compound, symmetry, system, theory, remark, result, experimental value
ReWS₄, P-6m2, at 2 GPa, rSCAN, -, D(E) averaged from about 0.2 eV below to about 0.2 eV above E_F 0.568 states/eV per atom, -
4H-carborundum, P6₃mc, -, PBE, without LO-TO splitting, highest-frequency Γ mode without LO–TO splitting 894 cm^-1, "SiC (3C (zinc blende), F-43m): highest zone-centre phonon 797.5 cm⁻¹ (292 K, FTIR reflectance)"
In₄ZnMgO₈, F-43m, -, PBE, -, unit-cell parameter a 9.053 Å; density 6.060 g cm⁻³; ⟨d_NN⟩ 2.097 Å; shortest Mg–X distance (X in the first shell) 2.051 Å; maximum first-shell bond length around magnesium 2.051 Å, -
AlBN₂, P-6m2, -, LDA, doubtful: it relaxed to a cell whose proportions differ from the given one's by over 8%, average volume per atom 10.4 A^3/atom, -
NbTa₃HfC₅, Imm2, +0.75% biaxial strain in the (001) plane, PBE, -, "D(E) averaged from about 0.2 eV below to about 0.2 eV above E_F 0.291 states/eV per atom; strain energy E_s 2.528 meV atom⁻¹; average in-plane normal stress (+ tensile, − compressive) 4.738 GPa", -
W₂VTiN₂, C222₁, -3% biaxial strain in the (001) plane, revTPSS, -, D(E) averaged from about 0.4 eV below to about 0.4 eV above E_F 0.413 states/eV per atom, -
corundum-type In2O3, R-3c, -, SevenNet-0 (machine-learned potential), -, average volume per atom 13.3 A^3/atom, volume 12.61 Å³/atom (diffraction)
TaPb₂AlO₆, Fm-3m, -, r2SCAN, -, hole conductivity effective mass (directional harmonic mean) 0.464 m_e, -
Pb₄HgPd, I422, +1% uniaxial strain along [001], r2SCAN, -, calculated E_gap 0.00 eV, -
SnPb, F-43m, -, MS2, -, D(E) averaged from about 0.2 eV below to about 0.2 eV above E_F 0.178 states/eV per atom; average Fermi velocity 8.066 10⁵ m/s, -
FeLa₂LiO₆, R-3, +2.4% biaxial strain in the (0001) plane, PBEsol, -, average volume per atom 11.3 A^3/atom, -
Cd2Hg2ZnSe5, Imm2, -, LDA, -, formation energy from the elements -0.40 eV atom⁻¹, -
LiBaGaF6, P312, -, r2SCAN+D3(BJ), -, calculated E_gap 6.88 eV, -
Ta₂GeC, P3m1, -, PBE, -, density of states at the Fermi energy 0.576 states/eV per atom; average Fermi velocity 3.478 10⁵ m/s, -
ZrSSe, P3m1, -, PBE+D3(BJ), -, single-crystal elastic constant C33 46.85 GPa; single-crystal elastic constant C44 13.41 GPa, -
MgNi₄Ge, P-6m2, at 15 GPa, PET-OMat-S (machine-learned potential), -, average volume per atom 11.2 A^3/atom, -
Mg2SnS4, Pnma, -, HSE06@PBE, -, calculated minimum direct band gap 3.100 eV, "band gap 2.05 eV (orthorhombic, approximate)"
NaCl-type calcium monotelluride, -, -, GW (G₀W₀@PBE), -, calculated minimum direct band gap 3.969 eV, -
Zn₅MgO₆, Cm, -, PBE, -, unit-cell parameter a 17.06 Å; lattice parameter b 3.294 Å; cell length c 5.281 Å; density 5.004 g cm⁻³; ⟨d_NN⟩ 1.997 Å; cell angle beta (conventional cell) 90.00 deg, -
Ba2ZrTiO6, P4/mmm, +1.5% shear strain between [001] and [100], PBEsol, doubtful, hole conductivity effective mass (directional harmonic mean) 1.265 m_e, -
Mo₂WNb, Fm-3m, -, PBEsol, -, D(E) averaged from about 0.2 eV below to about 0.2 eV above E_F 0.477 states/eV per atom; average Fermi velocity 7.306 10⁵ m/s; arithmetic mean of the Voigt and Reuss shear moduli 121.0 GPa; modulus of elasticity (Hill average) 315.7 GPa; single-crystal elastic constant C11 481.2 GPa; single-crystal elastic constant C12 163.8 GPa, -
AlCu₇Ag₈, P3m1, -, PBE, doubtful, D(E) averaged from about 0.4 eV below to about 0.4 eV above E_F 0.291 states/eV per atom, -
Cr₂LaKO₆, P4/mmm, -, MACE-MPA-0 (machine-learned potential), without LO-TO splitting, highest-frequency Γ mode without LO–TO splitting 429 cm^-1, -
AlCuPtRh, F-43m, at 3 GPa, LDA (VWN)+SOC, -, D(E) averaged from about 0.2 eV below to about 0.2 eV above E_F 0.681 states/eV per atom; average Fermi velocity 3.758 10⁵ m/s, -